Calculated properties

At the PBE level, hexagonal Ba$_{2}$Hf$_{2}$Se$_{3}$Te$_{3}$ [P-6m2] (external pressure of 3 GPa) shows an atomic volume of 29.9 Å3/atom.

At the PET-OMat-S (machine-learned potential) level, tetragonal NbTiCoSi$_{2}$ [I-4m2] shows a lowest optical-branch frequency at the BZ center (negative for an imaginary mode) of 82.58 cm-1.

According to PET-OMat-S (machine-learned potential), hexagonal Co$_{6}$ZrSiGe$_{5}$ [P-6m2] (+1.5% [1-100] uniaxial strain) has an atomic volume of 13.2 Å3/atom.

According to r2SCAN, tetragonal Cu$_{2}$PbGeS$_{4}$ [I-4] ((001) plane strained biaxially by +2.4%) (remark: without LO-TO splitting) has a maximum zone-center phonon frequency (no LO-TO splitting) of 336 cm-1.

According to r2SCAN, HfMoN2 [P4/mmm] has a mass per unit volume of 11.58 g/cm^3, a mean nearest-neighbor separation of 2.205 Å, a unit-cell parameter a of 3.119 Å, a c-axis lattice parameter of 4.458 Å and an average distance from the Mo site to its 6 nearest neighbors of 2.213 Å.

In the lab, Gd2CuO4 (I4/mmm) shows a volume of 12.75 Å³/atom (diffraction). At the PET-OMat-S (machine-learned potential) level, tetragonal Gd$_{2}$CuO$_{4}$ [I4/mmm] shows an atomic volume of 13.0 Å3/atom.

According to GFN1-xTB (tight binding), monoclinic SnSi$_{4}$C$_{2}$Ge$_{3}$ [Cm] (+2% biaxial strain parallel to (001), zero out-of-plane strain) has a D(E) averaged from about 0.2 eV below to about 0.2 eV above E$_{F}$ of 0.041 states/eV per atom, a total energy per atom referenced to zero strain of 10.17 meV atom⁻¹ and a direction-averaged in-plane stress σ$_{ip}$ (positive for tension) of 4.309 GPa.

In experiments on unstrained MnB2 (P6/mmm), the band gap is 0 eV (a metal, no gap). At the PBEsol level, MnB2 [P6/mmm] (+2.25% biaxial strain in the (0001) plane, other dimensions held) shows a theoretical bandgap of 0.00 eV.

According to PBEsol, orthorhombic TiNb$_{2}$TaSi$_{4}$ [Pmm2] (remark: doubtful: it includes the strain energy of another functional's geometry) has a formation enthalpy of -0.43 eV per atom.

According to RPBE+D3, monoclinic Zn$_{2}$Si$_{2}$Se$_{3}$Te$_{3}$ [Cm] (remark: doubtful: it includes the strain energy of another functional's geometry) has a formation enthalpy of -0.15 eV per atom.

As measured, unstrained CuCl (F-43m) has a band gap of 3.4 eV. At the PBE+D3(BJ) level, wurtzite CuCl [P6$_{3}$mc] (-2% [1-100] uniaxial strain) shows a theoretical minimum direct band gap of 1.076 eV.

According to PET-OMat-S (machine-learned potential), trigonal CrTi$_{4}$NbN$_{6}$ [P-3m1] has an atomic volume of 9.7 Å3/atom.

According to revPBE+D3(BJ), tetragonal Cd$_{3}$SSe$_{2}$ [I-4m2] has an atomic volume of 27.6 Å3/atom.

According to LDA, cubic Laves phase Ni$_{2}$Y has a theoretical bandgap of 0.00 eV.

When unstrained ZnSe (wurtzite, P63mc) is measured, the band gap is 2.8 eV (0 K, direct). At the r2SCAN level, wurtzite ZnSe (+2% biaxial strain parallel to (0001), zero out-of-plane strain) shows a theoretical minimum direct band gap of 1.863 eV.

At the LDA level, a sheet of NbW2S6 (-2.4% uniaxial strain along a shortest lattice vector) shows a D(E) averaged from about 0.2 eV below to about 0.2 eV above E$_{F}$ of 0.423 states/eV per atom, a total energy per atom referenced to zero strain of 8.078 meV atom⁻¹ and a uniaxial membrane stress (negative in compression) of -3.463 N/m.